DFT results

With PBE+D3(BJ), we obtain for trigonal Te (uniaxially strained by +0.75% along [11-20]) a V/N of 31.9 A^3/atom. As measured, unstrained Te (P3121) has a volume of 33.99 Å³/atom (diffraction).
With rev-vdW-DF2, we obtain for TiMoTe4 (space group P-6m2, no. 187) (uniaxially strained by +1% along [1-100]) a calculated E_g of 0.00 eV.
Calculations on KLaTi2O6 (space group Amm2, no. 38) with GGA-PBE yield a lowest optical phonon frequency at Γ (imaginary shown as negative) of 59.30 cm-1.
Calculations on FeZn5O6 (space group Cm, no. 8) with PBEsol+U yield a magnetization M of 0.33 Bohr magnetons per atom.